Computed values

formula, space group, case, theory, remark, volume [Å³/atom], measured
Sr2GaTaO6, I4/m, (001) plane strained biaxially by +0.5%, PET-OMat-S+D3(BJ) (machine-learned potential), -, 12.5, "unstrained Sr2GaTaO6 (I4/m): volume = 12.27 Å³/atom (298 K, diffraction)"
BaCuNiSb2, I-4m2, -, PBEsol, -, 23.4, -
Co3PdSi4, R3, -, SevenNet-l3i5 (machine-learned potential), -, 11.7, -
LiBe2BO3F2, R32, -, PBEsol, doubtful, 9.3, -
MoCo2Al, P4/mmm, -, SevenNet-0 (machine-learned potential), -, 12.3, -
3R-NbS2, -, -, optB88-vdW, -, 19.6, -
RuZrMo4N6, P3m1, -, PBE, -, 10.4, -
InGaN2, P3m1, at 9 GPa, PBEsol, -, 12.7, -
BaSrF2I2, R-3m, -, vdW-DF-C09, -, 29.2, -
InAl3O6, Cm, -, SevenNet-l3i5 (machine-learned potential), -, 10.4, -
ScTaSbP, P-6m2, -2.4% uniaxial strain parallel to [1-100], PET-OMat-S (machine-learned potential), -, 19.8, -
Ta2NbW2C5, C2/m, +1.5% uniaxial strain parallel to [001], PET-OMAD-S (machine-learned potential), -, 10.7, -